First-principles data

As measured, unstrained Ba2Cu2Cd2S5 (C2/m) has a band gap of 2.21 eV (UV-vis diffuse reflectance). Calculations on Ba2Cu2Cd2S5 [C2/m] (+1% uniaxial strain along [001]) with DFT-PBEsol yield a calculated minimum direct energy gap of 1.180 eV.
With HSE06@PBE, we obtain for F4Pb [I4/mmm] (+1.5% (001) biaxial strain) a calculated minimum direct energy gap of 4.063 eV.
With DFT-HSE06, we obtain for ZnSiN2 [I-42d] (-1.2% biaxial strain in the (001) plane) a calculated minimum direct energy gap of 4.885 eV.
With mBJ, we obtain for Al2PAs [P-4m2] a calculated minimum direct energy gap of 2.230 eV.